NbNiSi [P63mc] was studied in r2SCAN meta-GGA, where its volume equals 14 Å³ per atom. Within BEEF-vdW, ScPtZn [P-62m] is found to have a density of states within about 0.2 eV of the Fermi level of 0.801 states/eV per atom. Mn4Mg4Si3Ge [I4mm] (uniaxial [110] strain of +1%) was studied in HSE06 hybrid DFT (remark: not the ground state), where its net moment equals 1.4 μB per atom. Zn3HgCd2O6 [P3m1] was studied in r2SCAN meta-GGA, where its density equals 7.082 g/cm³, its mean distance to the nearest neighbour equals 2.027 Å, its lattice constant a equals 3.354 Å, its lattice constant c equals 17.27 Å and its mean distance from the Cd site to its 4 nearest neighbours equals 2.167 Å. Within MACE-MPA-0 (machine-learned potential), aluminum tantalate [C2/c] (remark: doubtful) is found to have a volume of 10 Å³ per atom. When AlTaO4 (C2/m) is measured, the volume is 11.73 Å³/atom (diffraction). lithium antimonide [Fm-3m] was studied in GW (G0W0 from PBE), where its calculated band gap equals 1.4 eV. In experiments on it, the band gap is 1.25 eV (β). Within DFT (PBEsol), ZnInAs2 [P2/m] is found to have a volume of 21 Å³ per atom. Within HSE06 hybrid DFT, PbCd4S4Se [R3m] is found to have a calculated band gap of 1.9 eV.